PBE0 gives sanbornite (barium disilicate) a volume of 15 Å³/atom. When BaSi2O5 (Pnma) is measured, the volume is 15.05 Å³/atom (diffraction). rev-vdW-DF2 gives cubic thallium monoiodide an energy of formation of -0.6 eV/atom. Experiment gives TlI (Cmcm) a formation enthalpy of -30.18 kcal/mol (from solid iodine). BEEF-vdW predicts that FeB-type thorium monosilicide has a lattice constant a of 7.980 Å, a lattice constant b of 4.115 Å and a lattice constant c of 5.910 Å. When it is measured, a = 7.88, b = 4.15, c = 5.89 Å (diffraction, on the paper's own axes). DFT (r2SCAN) gives zincblende silver monoiodide (on the r2SCAN+D4 structure) an electronic permittivity of 4.68. Experiment gives it an electronic permittivity of 4.72 (zinc blende). r²SCAN+D3 gives Hg$_{3}$Tl$_{2}$Te$_{4}$ [No. 15] an energy of formation of -0.2 eV/atom. DFT-LDA gives Li2SO4·H2O [P21] an electronic permittivity of 2.37. vdW-DF2 gives rhombohedral dibismuth triselenide [No. 166] a longitudinal speed of sound of 2.65 km/s, a transverse speed of sound of 1.52 km/s and a Debye temperature of 151 K. In the lab, it shows a Debye temperature of 180 K. DFT (PBEsol) predicts that skutterudite iridium triantimonide has a longitudinal speed of sound of 4.59 km/s, a transverse speed of sound of 2.63 km/s and a Debye temperature of 297 K. Experimentally, it has a longitudinal speed of sound of 4675 m/s (skutterudite, 298 K, ultrasonic), a transverse speed of sound of 2717 m/s (skutterudite, 298 K, ultrasonic) and a Debye temperature of 303 K (skutterudite). r²SCAN0 predicts that LB4 [No. 110] has a volume of 9 Å³/atom. As measured, it has a volume of 8.85 Å³/atom (diffraction). HSE06+D3 predicts that BaPdI$_{4}$O$_{12}$ [No. 1] has a theoretical band gap of 3.9 eV. In the lab, BaPdI4O12 (P1) shows a band gap of 1.97 eV (UV-vis diffuse reflectance). BLYP predicts that rocksalt rubidium bromide has a volume of 46 Å³/atom. In experiments on it, the volume is 40.65 Å³/atom (diffraction). BLYP gives honeycomb lithium iridate an isotropic shear modulus of 45.7 GPa, an isotropic Young's modulus of 120 GPa, an isotropic Poisson's ratio of 0.314, an elastic constant C11 of 207 GPa, an elastic constant C12 of 79.7 GPa and an elastic constant C13 of 66.0 GPa. vdW-DF3-opt2 gives zinc tungsten oxide [No. 13] (remark: without LO-TO splitting) a top optical phonon of 877 cm-1. In the lab, it shows a highest zone-centre phonon of 908 cm⁻¹ (wolframite, monoclinic, powder, 300 K, Raman scattering). PBE+D3 gives sodium triborate [No. 14] a lattice constant a of 8.971 Å, a lattice constant b of 11.114 Å, a lattice constant c of 12.156 Å and a cell angle β of 90.12 degrees. hybrid DFT (HSE06) gives wolframite-type manganese(II) molybdate an electronic permittivity of 5.18. BLYP gives NaOsO3 [Pnma] an elastic constant C33 of 245 GPa, an elastic constant C44 of 65.9 GPa and an elastic constant C66 of 68.6 GPa. PET-OMATPES (a learned potential that was trained on r²SCAN), at its own relaxed structure and not DFT's predicts that tetragonal platinous sulfide has a volume of 19 Å³/atom. Experimentally, PtS (P42/mmc) has a volume of 18.36 Å³/atom (diffraction). hybrid DFT (HSE06) gives ZnErCsSe$_{3}$ [No. 63] (remark: 4f levels left out) a theoretical band gap of 3.1 eV. As measured, it has an optical gap of 2.56 eV (for the face normal to the 10.9 Å axis, at an unstated temperature, by optical absorption, on a single crystal). PBE0 gives wolframite-type MgMoO4 [P2/c] an electronic permittivity of 4.15. r²SCAN with spin-orbit coupling predicts that delta-NaAsSe$_{2}$ (on the r2SCAN+rVV10 structure) has a theoretical band gap of 1.2 eV. As measured, NaAsSe2 (gamma, monoclinic Pc) has a band gap of 1.87 eV (powder, 300 K, diffuse reflectance). AM05 gives GaBa$_{2}$Se$_{4}$ [No. 14] a lattice constant a of 13.192 Å, a lattice constant b of 6.440 Å, a lattice constant c of 20.627 Å and a cell angle β of 104.14 degrees. As measured, it has a = 13.239, b = 6.431, c = 20.643 Å (single crystal, single-crystal X-ray diffraction, on the paper's own axes). rev-vdW-DF2 gives hcp elemental erbium a bulk modulus of 46 GPa. Measurements on it find a bulk modulus of 45 GPa (298 K). PBE+D3 predicts that BT4 [No. 59] has a static permittivity of 55. In the lab, it shows a static permittivity of 37 (microwave substrate). r²SCAN+D4 predicts that strontium iron arsenide [No. 139] (remark: in its own antiferromagnetic order) has a net moment of 0.0 μB/atom. vdW-DF2 predicts that Y-124 [No. 65] has a net moment of 0.0 μB/atom. r²SCANh gives B1 strontium monoxide a volume of 17 Å³/atom. When it is measured, the volume is 17.01 Å³/atom (diffraction). r²SCAN+D4 gives spinel zinc gallium oxide an elastic constant C33 of 276 GPa, an elastic constant C44 of 120 GPa and an elastic constant C66 of 120 GPa. optB86b-vdW, Reuss's bound, as under hydrostatic pressure predicts that BaV$_{2}$O$_{6}$·H$_{2}$O [No. 19] has a bulk modulus of 32 GPa. B3LYP gives Ti$_{3}$Nd$_{2}$BaO$_{10}$ [No. 11] (remark: it relaxed far from the starting structure) an energy of formation of -3.5 eV/atom. BEEF-vdW predicts that rock-salt NaCl [Fm-3m] has a bulk modulus of 24 GPa. Experimentally, NaCl (Fm-3m) has a bulk modulus of 23.8 GPa (adiabatic). revPBE+D3 predicts that orthoferrite TbFeO$_{3}$ has a volume of 11 Å³/atom. As measured, TbFeO3 (Pnma) has a volume of 11.39 Å³/atom (diffraction). B3LYP predicts that Sn$_{2}$Na$_{3}$ClF$_{6}$ [No. 167] has an energy of formation of -2.6 eV/atom.